Compound, Space group, Case, Theory, Remark, Result, measured
(110)-oriented Ru2NiCu surface, "P4/mmm, No. 123", 7.2 Å slab, r2SCAN+rVV10, -, surface energy per unit area 3.03 J/m², -
(110)-oriented Ti2WAl surface, "Fm-3m, No. 225", 4.5 Å slab, HSE06, -, calculated bandgap energy 0.00 eV, -
ordered Hf0.5Ti1.5CSe, "P3m1, No. 156", "N_{C} center (next to 3 Hf and 3 Ti), substitution level 1/8", PBEsol, doubtful, substitution energy -1.53 eV, -
(010)-oriented ordered AlP0.6As0.4 surface, "Cm, No. 8", 7.8 Å slab, PBEsol, -, ionization potential (IP) 5.61 eV, -
BaNi2Si, -, "(100) slab, with a thickness of about 10 Å", PBEsol, -, calculated bandgap energy 0.00 eV, -
Ga4Al2N3As3, R3, -, r2SCAN, -, volume per atom 16.3 Å³/atom, -
Fe6CoPt2Ni, "P4mm, No. 99", -, r2SCAN, -, magnetic moment per atom 2.12 μB per atom, -
L12 Pt3Ag, "Pm-3m, No. 221", "Ni_{Ag} center, substitution level 1/8", r2SCAN, -, N(E) within ~0.4 eV of EF 0.934 states/eV per atom, -
(110)-oriented MoRu3Al2 surface, "P4/mmm, No. 123", 8.4 Å slab, PBEsol, -, calculated bandgap energy 0.00 eV, -
KNaC2, Pnma, "(010) surface, 13.6 Å film", N12-SX, -, ionization potential (IP) 5.33 eV, -
cubic perovskite BaMoO3, -, "Te_{Mo} center, 12.5% Te-doped", r2SCAN, doubtful: the cell's symmetry or starting geometry may have kept it from a lower structure, lattice parameter along the a axis 4.074 angstrom; average of the 6 shortest interatomic distances from the doping site 2.097 angstrom; per-atom volume change ΔV/V0 2.623 %, -
Zr2N2O, "I4/mmm, No. 139", -, SevenNet-l3i5+D3(BJ) (machine-learned potential), -, bulk modulus 146 GPa, -
In3La2YGa3, Amm2, -, SCAN, -, N(E) within ~0.4 eV of EF 0.532 states/eV per atom, -
Cu5In, "P-62m, No. 189", -, r2SCAN+SOC, -, N(E) within ~0.4 eV of EF 0.271 states/eV per atom, -
(110)-oriented IrRh4 surface, "I4/m, No. 87", 12.7 Å slab, LDA, -, calculated bandgap energy 0.00 eV, -
MgZn7S5Se3, P3m1, "As substituting for S (site 5 of 5), 1 in 15", r2SCAN, -, substitution energy 2.90 eV, -
(100)-oriented Cs2PbCl2At2 surface, "I4/mmm, No. 139", 5.7 Å slab, PBEsol, -, ionization potential (IP) 5.34 eV, -
FeGa3, "P4_2/mnm, No. 136", "Nb_{Fe} center, substitution level 1/8", r2SCAN, doubtful, substitution energy 1.33 eV, -
B2 ScZn, -, "Zn_{Sc}^0 center, 32 atoms/cell", LDA, -, N(E) within ~0.4 eV of EF 0.868 states/eV per atom, -
Hg, P63/mmc, -, B3LYP, doubtful, calculated largest gap near EF 3.319 eV; calculated ε(lowest unoccupied) − ε(highest occupied) 3.319 eV, "Hg (solid, R-3m): band gap = 0 eV (a metal, no gap)"
SrCa2YSe4, P2/m, "neutral Ca-on-Se antisite (next to 3 Ca, 2 Sr and 1 Y), 32-atom cell", r2SCAN, -, N(E) within ~0.4 eV of EF 0.399 states/eV per atom, -
YAlN2, "Pna2_1, No. 33", -, HSE06, -, calculated smallest direct gap 3.614 eV, -
Hf6InGaN, "F-43m, No. 216", -, PBEsol, -, volume per atom 18.4 Å³/atom, -
V2O3, Ia-3, "Co substituting for V (site 1 of 2), 1 in 16", r2SCAN, doubtful: the reference from which the result counts may be unsound, substitution energy 2.87 eV, -
TlCl, Fm-3m, "(110) surface, 11.2 Å film", PBEsol, -, surface energy per unit area 0.19 J/m², -
MgLa2GeO6, "R-3, No. 148", "Pb_{La} center, substitution level 1/6", PBEsol+D3, -, calculated largest gap near EF 3.648 eV; calculated ε(lowest unoccupied) − ε(highest occupied) 0.051 eV, -
ordered In0.5Ga0.5LuO3, "C2/m, No. 12", -, TM, -, effective mass of electrons 0.28 m0, -
Y6BiO12, "R-3, No. 148", "N_{O} center (4-fold site), 4.17% N-doped", r2SCAN, -, N(E) within ~0.4 eV of EF 0.077 states/eV per atom, -
VNCl4, "P-1, No. 2", "N_{i}^0 center, 36 atoms/cell", rVV10, -, total spin magnetic moment of the cell 3 μ_B; maximum spin magnetic moment on a single atom 1.530 μ_B, -
(10-11)-oriented CsNa2Bi surface, "P-3m1, No. 164", 8.9 Å slab, TASK, -, electron affinity χ 0.96 eV, -
ordered In0.8Ga0.2As, "Cm, No. 8", "Ga_{In}^0 center (site 1 of 4), 30 atoms/cell", HSE06, -, calculated largest gap near EF 0.309 eV; calculated ε(lowest unoccupied) − ε(highest occupied) 0.309 eV, "In0.8Ga0.2As (alloy, zinc blende, F-43m): band gap = 0.55 eV (film, 77 K, photoluminescence)"
Ca2TiPd3Sb4, "C222, No. 21", -, PBEsol, -, lattice parameter along the a axis 6.214 angstrom; unit cell dimension b 6.248 angstrom; unit-cell parameter c 11.50 angstrom, -